DFT results

SiOCH model surface of methylated a-SiO2 (2.8 Si-CH3/nm², 1.4 OH/nm²), phenol adsorbed, simulation cell cross-section 1.45 nm²
functional: rev-vdW-DF2//r2SCAN+rVV10
remark: not checked against measurements; one patch of a glass that a learned potential made; the slab may have a lower form
molecular E_ads, negative for exothermic adsorption: -0.80 eV

PF3 adsorbed on Co/Si-terminated CoSi2(110), cell cross-section 1.21 nm^2
functional: r2SCAN+rVV10//rev-vdW-DF2
remark: not checked against measurements; at best metastable in rev-vdW-DF2; a forced packing, past saturation
mean adsorption energy (per adsorbate, negative for favorable adsorption) at a surface density of 6.6 nm⁻²: -1.14 eV

SiO2 on the polar planes of Al0.25Ga0.75N, O atom (bonded to 2 Si at 1.71 to 1.73 Å and 1 Ga at 2.22 Å; 1.4 Å into the amorphous SiO2 from the interface at the metal face (0001) of Al0.25Ga0.75N) in a stack
functional: r2SCAN ΔSCF on HSE06 geometries
remark: atoms' shifts narrowly missed their lab check; one small model of the interface
O 1s chemical shift from the average binding energy in the bulk-like region of the amorphous SiO2: 0.35 eV

amorphous Al2O3 film surface with an areal OH density of 7.2/nm², reaction O-[C3H9Si]* + GaCl3 → O-GaCl2* + [C3H9Si]Cl at a full inhibitor layer of (dimethylamino)trimethylsilane (bound by SiMe3(NMe2) + H* → SiC3H9* + C2H7N; 2.7 per nm²), less one molecule per cell,, simulation cell cross-section 1.11 nm²
functional: r2SCAN+rVV10
remark: one patch of a glass that a learned potential made; the slab has a lower form
atoms-in-molecules (AIM) charge of the reacting O atom at the transition state: -1.49 e
atoms-in-molecules (AIM) charge of the reacting Si atom at the transition state: 2.91 e
atoms-in-molecules (AIM) charge of the reacting Ga atom at the transition state: 1.74 e
atoms-in-molecules (AIM) charge of the reacting Cl atom at the transition state: -0.67 e

elementary step SiH3I* → SiH3* + I* on the Si-terminated (011) surface of PtSi (axes b < a < c)
functional: r2SCAN+rVV10//rev-vdW-DF2
remark: not checked against measurements
ΔE_rxn (species adsorbed separately): -1.60 eV

gas-phase reaction Fe(cod)(CO)3 → Fe(CO)3 + cod, cod: 1,5-cyclooctadiene
functional: a collision-limit estimate on ωB97M(2)//PBE0-D3(BJ)
remark: not checked against measurements; far from the other functionals
log10 of the upper-bound first-order rate constant (s⁻¹) in the high-pressure limit at 200 °C: -19.8
log10 of the upper-bound first-order rate constant (s⁻¹) in the high-pressure limit at 300 °C: -12.6
log10 of the upper-bound first-order rate constant (s⁻¹) in the high-pressure limit at 400 °C: -7.6

amorphous HfO2 film surface with an areal OH density of 6.7/nm², reaction C6H6N* + H* → aniline at a full inhibitor layer of aniline (bound by aniline + OH* → C6H6N* + H2O; 4.2 per nm²), simulation cell cross-section 1.19 nm²
functional: transition-state theory on optB88-vdW//r2SCAN+rVV10
remark: r2SCAN+rVV10 missed its lab check on layers' densities and losses; a higher saddle may lie on the way; an unconfirmed saddle; one patch of a glass that a learned potential made; other bonds change too; the loss may only thin the layer; with estimated vibrations
lg(r_net / s⁻¹) per site, competing pathways excluded, T = 150 °C: 0.9
lg(r_net / s⁻¹) per site, competing pathways excluded, T = 250 °C: 4.2
lg(r_net / s⁻¹) per site, competing pathways excluded, T = 350 °C: 6.4
lg(r_net / s⁻¹) per site, competing pathways excluded, T = 450 °C: 7.9

gas-phase reaction AsMe2F → AsMe2 + F
functional: ωB97M(2)//PBE0-D3(BJ)
DH_298 (bond dissociation enthalpy): 455.2 kJ mol⁻¹

the transition state for diffusion of O into the Pd(111) surface, 1.7 O atoms/nm², between its most stable site on the surface and that up to 2.15 Å deep
functional: rev-vdW-DF2
ν_⊥(O) (lower of two modes perpendicular to the path, fixed host): 319 1/cm
higher frequency of the two O modes orthogonal to the reaction coordinate in a rigid host: 477 1/cm

pseudomorphic Ag/TiN(100) with a clean substrate surface
functional: r2SCAN+rVV10
epitaxial strain vs. relaxed fcc (100) of the film material (tension > 0): 3.6 %

(2×1)-reconstructed Si(100) surface with one Si–NH2 and one Si–H per dimer, all Si–NH2 on the same side of the row, C atom (bonded to H, 2 C and Mg; one of 7 alike) of intact adsorbed MgCp2, areal coverage of 0.85 per square nanometer
functional: r2SCAN+rVV10
remark: partly dissociated, with a bond stretched by over 18%
C-H bond distance: 1.08 angstrom
bond distance R(C–C): 1.41 angstrom
C-Mg bond distance: 2.48 angstrom
height relative to the topmost heavy atom of the surface before adsorption: 3.4 angstrom

polar Pca2₁ phase of ZrO2 with 12.5 cat.% Lu and compensating vacancies on 3.12% of O sites, fully relaxed (zero stress), one Zr28Lu4O62 SQS realization, single ferroelectric domain, Voigt axes 1 ∥ long lattice vector and 3 ∥ P counted from fluorite
functional: DFT-LDA
remark: not checked against measurements; the polar phase is strongly distorted; uncertain, as one strain is very soft; the atoms moved further after the cell was relaxed, which leaves some stress
piezoelectric charge constant d31: 31.9 pm/V
piezoelectric charge constant d32: -19.2 pm/V
piezoelectric charge constant d15: 5.6 pm/V
piezoelectric charge constant d24: 32.8 pm/V

O(2×1)/Mo(110) with threefold-hollow adsorption at θ_O = 0.5, surface Mo atom (bonded to H, O and 10 Mo; 1.2 Å below the adsorbate-free surface's top heavy atom) beside reacted B2H6 (split into B2H5 (on Mo and O) and H (on Mo)), areal coverage of 0.89 per square nanometer
functional: PBEsol ΔSCF on r2SCAN+rVV10 geometries
remark: its lab check passed, but had no case like this; other products may be lower
Mo 3d5/2 core-level binding energy relative to E_F (calibrated against one experimental peak): 227.79 eV
Mo 3d5/2 relative binding energy (substrate line set to zero): -0.10 eV

IrO2 in P42/mnm
functional: DFT (r2SCAN)
lattice parameter along the a axis: 4.505 angstrom
lattice constant c: 3.177 angstrom
experiment: a = 4.517, c = 3.159 Å (powder, from Ir-Ir distances fitted to Ir L3-edge EXAFS)

am-InGaZnO4, O atom (bonded to 2 In and 1 Ga; 3.74 Å from the defect) at an O vacancy (charge 0; the missing O was bonded to 1 Ga and 3 Zn; nearest metals Ga at 1.5 Å, Zn at 1.5 Å, Zn at 2.6 Å, Zn at 2.7 Å and Ga at 3.6 Å)
functional: DFT (r2SCAN)
remark: not checked against measurements; a learned potential made the glass; with the core hole its sign may differ
initial-state oxygen 1s core-electron binding energy minus its mean value in the film without defects: -0.24 eV
initial-state oxygen 1s core-electron binding energy minus that of the same atom without the defect: -0.09 eV

β-Ga2O3:Hf (C2/m) with [Hf] = 3.2×10²¹ cm⁻³ (8.33% of the Ga sites), periodic array of neutral dopants, site beside 6 O, at the undoped r2SCAN lattice, site symmetry m
functional: DFT (r2SCAN)
remark: not checked against measurements
⟨d_NN⟩ around Hf: 2.063 angstrom
minimum nearest-neighbour distance of Hf: 1.995 angstrom
longest bond length around Hf: 2.142 angstrom
distance of Hf from the ideal lattice position: 0.12 angstrom
average bond length of the replaced host atom before doping: 1.998 angstrom

one Pt atom on free-standing monolayer 1H-MoS2 with a 21.8° tilt boundary of pentagons and heptagons, with S-S bonds
functional: r2SCAN+rVV10
remark: this method missed its lab check
−ΔE_ads at the most stable site, relative to the free atom: 6.17 eV
energy at the penetration transition state, referenced to the free atom: -4.34 eV
energy change on moving one Pt atom from the bulk to its most stable site: -0.06 eV
transition-state energy for passing through the sheet, relative to bulk Pt: 1.77 eV
most favorable site energy, adatom on the perfect sheet as reference: -3.05 eV
ΔE_TS for passing through the sheet (ref. adatom on pristine sheet): -1.22 eV

RuCp2 adsorbed on fluorinated bixbyite Y2O3(111), with 3.1 bridging F per nm², molecularly adsorbed at 0.52 per nm²
functional: r2SCAN+rVV10
remark: not checked against measurements
E_slab+ads − E_slab − E_ads,free: -1.17 eV

atomic H adsorbed on bare anatase TiO2(001), surface concentration 0.78E14 cm-2
functional: r2SCAN+rVV10
remark: not checked against measurements; a self-trapped state could be lower; the gap nearly closes, so it's sensitive to the cell and method; the real surface's reconstruction is left out
E_slab+ads − E_slab − E_ads,free: -2.88 eV
adsorption energy per half H2 molecule consumed, free H2 as reference: -0.55 eV

TaBr3 on Al-terminated Al3Ta(110)
functional: r2SCAN+rVV10//rev-vdW-DF2
remark: the same calculation in rev-vdW-DF2 missed its lab check on binding energies
adsorption Gibbs free energy ΔG_ads(T, p) at T = 200 °C and p = 10 Pa, harmonic approximation: -2.59 eV
adsorption Gibbs free energy ΔG_ads(T, p) at T = 300 °C and p = 10 Pa, harmonic approximation: -2.30 eV
adsorption Gibbs free energy ΔG_ads(T, p) at T = 400 °C and p = 10 Pa, harmonic approximation: -2.00 eV

clean (0001) surface of ruthenium, benzenethiol adsorbed, simulation cell cross-section 1.01 nm²
functional: optB88-vdW//r2SCAN+rVV10
remark: not checked against measurements
molecular E_ads, negative for exothermic adsorption: -2.77 eV

hydrolysis of the Al–Sb bond in the AlSb cluster model Al(OH)2(H2O)-SbH2 by H2O in aqueous solution, hydrolysis in pure H₂O, 3 explicit waters in addition to the reactants
functional: ωB97M-V/SMD//B3LYP-D4
remark: this method missed its lab check; the metal has fewer neighbors than in many solids, so may react far more easily than its film; the metal may hold too few waters; ωB97M-V's barriers on metals are below measured ones
effective activation Gibbs energy at 25 °C (maximum rise above the lowest preceding minimum, reactants included): 19.6 kJ mol⁻¹
log10 of the per-bond transition state theory rate in s⁻¹ at 25 °C in pure H2O: 9.4

dissociation of ReO3Cl⁻ into ReO2Cl and O⁻ in the gas phase
functional: ωB97M-V//ωB97X-D3(BJ)
remark: not checked against measurements
reaction energy for dissociation at 0 K: 6.28 eV

Si–O bond cleavage in Si(OH)3-OSi(OH)3 (a cluster model of SiO2) by OH⁻ in aqueous solution, 1 further explicit water, etchant at 1 mol/L, associative path
functional: ωB97M-V/SMD//B3LYP-D4
remark: this method missed its lab check; with so few waters the separated reactants lie too high, so the etchant seems too reactive
effective activation Gibbs energy at 25 °C (maximum rise above the lowest preceding minimum, reactants included): 51.6 kJ mol⁻¹
log10 of the Eyring rate constant per bond (s⁻¹) at 25 °C and 1 M etchant: 3.7